First-principles data

According to r2SCAN, LiYSb2 (space group P4/nmm) has a calculated band-gap energy of 0.00 eV.
According to r2SCAN+rVV10, RbTlCl2 (space group P4/mmm, No. 123) has a calculated band-gap energy of 2.59 eV.
At the HSE06 level, alpha-NaTiO(PO4) shows a calculated band-gap energy of 4.92 eV.
At the GW (G₀W₀@r2SCAN) level, stibiotantalite (TaSbO4) (start: r²SCAN) shows a calculated band-gap energy of 4.70 eV. When it is measured, the band gap is 3.7 eV (powder, diffuse reflectance).
According to PBEsol, LaMg4Pd2Pt2 (space group I4/mmm, No. 139) has a calculated band-gap energy of 0.00 eV.
At the r2SCAN level, Ra2SmBiO6 (space group Fm-3m, No. 225) (remark: 4f levels left out) shows a calculated band-gap energy of 2.66 eV.
According to r2SCAN+rVV10, CaYC (space group R3m) has a calculated band-gap energy of 0.00 eV.
At the r2SCAN level, Sr4NiPtCu2 (space group P-6m2) shows a calculated band-gap energy of 0.00 eV.
At the r2SCAN+rVV10 level, K4S3Cl2 (space group Pmn2_1, No. 31) shows a calculated band-gap energy of 1.72 eV.
At the r2SCAN+rVV10 level, Cs2S2 (space group P6_3/mmc, No. 194) shows a calculated band-gap energy of 2.22 eV.
At the DD-r2SCANH with spin-orbit coupling level, TeO2 (space group Fdd2, No. 43) shows a calculated band-gap energy of 5.17 eV. Experiment gives TeO2 (α, P41212) an optical gap of 3.75 eV.
According to HSE06, LiBi2SbO6 (space group R3) has a calculated band-gap energy of 4.48 eV.
At the HSE06 level, TlPbSCl (space group Cmcm, No. 63) shows a calculated band-gap energy of 1.68 eV.
According to r2SCAN, SrHf4(PO4)6 (space group R-3, No. 148) has a calculated band-gap energy of 5.85 eV.
According to r2SCAN, BaBr2Cl4 (space group I4/mmm, No. 139) has a calculated band-gap energy of 1.66 eV.
At the r2SCAN+rVV10 level, KIBr2Cl2 (space group I4cm) shows a calculated band-gap energy of 2.28 eV.